DFT results

Within PET-MAD-S 1.6 (machine-learned potential), lithium bismuthide (Li3Bi) (space group P6_3/mmc) is found to have a volume of 21 Å³ per atom.

PtCrSb2 (space group P-3m1) was studied in GGA-PBEsol, where its volume equals 20 Å³ per atom.

calcium zirconate (CaZrO3) (space group P3m1) was studied in DFT-LDA, where its volume equals 12 Å³ per atom. When CaZrO3 (Pm-3m) is measured, the volume is 12.99 Å³/atom (diffraction).

Ni5Pd3Si2Ge6 (space group Pm) was studied in GGA-PBEsol, where its volume equals 14 Å³ per atom.

Pt2SiGe (space group Pmc2_1) was studied in GGA-PBE, where its volume equals 16 Å³ per atom.

Sr2TiMnO6 (space group P4/mmm) was studied in GGA-PBEsol, where its volume equals 11 Å³ per atom.

Within GGA-PBEsol, cesium hexafluorogermanate (Cs2GeF6) (space group P-3m1) is found to have a volume of 18 Å³ per atom. In experiments on Cs2GeF6 (Fm-3m), the volume is 20.18 Å³/atom (diffraction).

RuIr (space group P-6m2) was studied in GGA-PBE, where its volume equals 14 Å³ per atom.

AlInB4N3P3 (space group Cm) was studied in PET-OMat-S (machine-learned potential), where its volume equals 11 Å³ per atom.

GeC7 (space group P-43m) was studied in r²SCAN, where its volume equals 7 Å³ per atom.

PtAsBr (space group P3m1) was studied in PBE+D3(BJ), where its volume equals 22 Å³ per atom.

α-cristobalite silica was studied in BKS (force field), where its volume equals 13 Å³ per atom. In the lab, it shows a volume of 14.40 Å³/atom (338 K, diffraction).

L12 Co3Al was studied in MACE-MPA-0 (machine-learned potential), where its volume equals 11 Å³ per atom.

GaBO2S (space group Ima2) was studied in GGA-PBEsol, where its volume equals 13 Å³ per atom.

Within SevenNet-0 (machine-learned potential), LaLuO3 (space group P3m1) is found to have a volume of 15 Å³ per atom.

Within PBE+D3(BJ), MgZnSSe (space group P3m1) is found to have a volume of 23 Å³ per atom.